Computed values

crystal & symmetry & case & experiment & method & remark & result \\
\hline
wurtzite MgS & P63mc & started as wurtzite & - & DFT-PBEsol & - & energy relative to the P63mc structure -7.30 meV/atom \\
InAlO3 & R-3c & - & - & PW91 & - & electron effective mass 0.27 m_e \\
C14 Mn₂Ti & - & - & - & DFT-PBEsol & - & density of states within about 0.4 eV of the Fermi level 1.323 states/eV per atom \\
B2 AlPd & Pm-3m & +0.8% uniaxial strain along [110] & - & PET-OMAD-S (machine-learned potential) & - & energy relative to the unstrained cell 0.398 meV/atom; uniaxial stress, positive in tension 1.165 GPa \\
rhombohedral Mn₃MgCu₂O₈ & R3̄m, #166 & - & - & PET-OMat-S (machine-learned potential) & - & volume 10.7 Å³/atom \\
B4N3P & P-43m & - & - & PET-OMAD-S (machine-learned potential) & - & lowest optical phonon at the zone centre (negative if imaginary) 467.5 cm⁻¹ \\
trigonal ordered InSe₀.₅S₀.₅ & P3m1, #156 & - & - & PBE+D3(BJ) & - & volume 27.8 Å³/atom \\
orthorhombic Mo₅Ti₃N₈ & Pmm2, #25 & +1.5% uniaxial strain parallel to [001] & - & DFT-PBE & - & volume 10.0 Å³/atom \\
monoclinic NbCl₅ & P2₁/c, #14 & - & volume 26.72 Å³/atom (diffraction) & r²SCAN+D3(BJ) & - & volume 29.1 Å³/atom \\
trigonal Al₂Ni & P3̄m1, #164 & under uniaxial strain of -2.4% in the [0001] direction, other dimensions fixed & - & PW91 & - & computed band gap 0.00 eV \\
rutile GeO2 & P42/mnm & at 6 GPa & GeO2 (rutile, P42/mnm) at ambient pressure: highest zone-centre phonon 870 cm⁻¹ (single crystal, B2g, Raman) & DFT-PBEsol & without LO-TO splitting & highest zone-center phonon 849 cm-1 \\
orthorhombic Zn₃Ni₃Ge₂ & Pmm2, #25 & - & - & DFT-PBEsol & - & density of states within about 0.2 eV of the Fermi level 0.388 states/eV per atom \\
orthorhombic Al₂NP & Ima2, #46 & - & - & AM05 & doubtful: it includes the strain energy of another functional's geometry & formation energy -0.68 eV/atom \\
NbSSe & P-6m2 & - & - & PBE+D3(BJ) & - & lattice constant a 3.358 Å; lattice constant c 12.20 Å; density 5.686 g/cm³; mean distance to the nearest neighbour 2.529 Å; shortest distance from S to its first shell of neighbours 2.476 Å; longest distance from S to its first shell of neighbours 2.476 Å \\
hexagonal GaP & P6₃mc, #186 & at the lattice parameters of GaAs & unstrained GaP (F-43m): highest zone-centre phonon 366 cm⁻¹ (300 K, infrared reflectivity) & DFT (LDA) & without LO-TO splitting & highest zone-center phonon 323 cm-1 \\
rhombohedral Sb & R3̄m, #166 & - & - & SCAN & doubtful: it includes the strain energy of another functional's geometry & energy relative to the Pm-3m structure -23.31 meV/atom \\
HfN & P63/mmc & -3% biaxial strain in the (0001) plane & - & PET-MAD-S 1.6 (machine-learned potential) & without LO-TO splitting & highest zone-center phonon 643 cm-1 \\
monoclinic CaBrCl & P2/m, #10 & +1.2% (001) biaxial strain & - & PBE+D3(BJ) & doubtful & hole mass (harmonic mean over directions) 1.512 m_e \\
monoclinic Ge₃Cl₈ & P2₁/c, #14 & - & - & DFT (LDA) & - & hole mass (harmonic mean over directions) 1.446 m_e \\
MoFe2B4 & Immm & +0.75% biaxial strain in the (100) plane & - & DFT-PBE & - & density of states within about 0.2 eV of the Fermi level 0.522 states/eV per atom; spin polarisation near the Fermi level -61.53 %; largest spin moment on one atom 0.771 μB; energy relative to the unstrained cell 1.611 meV/atom; mean in-plane stress, positive in tension 4.336 GPa \\
hexagonal RhMnGe & P6̄2m, #189 & -3% uniaxial strain parallel to [11̄00] & - & DFT-PBEsol & - & density of states within about 0.2 eV of the Fermi level 0.513 states/eV per atom; spin polarisation near the Fermi level -32.33 %; largest spin moment on one atom 3.464 μB; energy relative to the unstrained cell 5.798 meV/atom; uniaxial stress, positive in tension -4.151 GPa \\
tetragonal TiSnMg₂O₆ & P4/mmm, #123 & - & - & DFT-PBE & - & hole mass (harmonic mean over directions) 1.353 m_e \\
alpha-quartz SiO₂ & - & +1% (0001) biaxial strain & unstrained SiO2 (P42/mnm): optical gap 8.75 eV (single crystal, 290 K, optical absorption threshold) & HSE06@PBE & - & computed smallest direct gap 7.926 eV \\
trigonal AlBN₂ & P3m1, #156 & - & - & DFT-PBE & - & bulk modulus 244 GPa \\
famatinite-type Cu₃SbSe₄ & - & sheared by +1.5% between the [110] and [001] axes & - & DFT-r2SCAN & - & mean distance to the nearest neighbour 2.424 Å; shortest distance from Se to its first shell of neighbours 2.397 Å; longest distance from Se to its first shell of neighbours 2.619 Å \\
B2 FeTi & - & - & volume 13.18 Å³/atom (diffraction) & SevenNet-l3i5 (machine-learned potential) & - & volume 12.9 Å³/atom \\
WTaS2Se2 & P3m1 & - & - & DFT (LDA) & doubtful: it includes the strain energy of another functional's geometry & formation energy -0.97 eV/atom \\
trigonal Nb₂VCN₂ & P3m1, #156 & at the lattice parameters of VW₂CN₂ & - & SCAN & - & density of states within about 0.2 eV of the Fermi level 0.434 states/eV per atom \\
orthorhombic GeF₂ & P2₁2₁2₁, #19 & -1.5% (100) biaxial strain & - & rev-vdW-DF2 & - & hole mass (harmonic mean over directions) 2.335 m_e; energy relative to the unstrained cell 0.711 meV/atom; mean in-plane stress, positive in tension -0.367 GPa \\
orthorhombic Ta₃ZrSi₄ & Pmmm, #47 & - & - & LAK & - & density of states within about 0.2 eV of the Fermi level 0.324 states/eV per atom \\
YAlO3 & Imma & - & YAlO3 (P63/mmc): volume 12.34 Å³/atom (diffraction) & DFT-PBEsol & - & volume 10.1 Å³/atom \\
trigonal Zr₄Hf₂CP₅ & P3m1, #156 & - & - & SevenNet-0 (machine-learned potential) & - & bulk modulus 140 GPa \\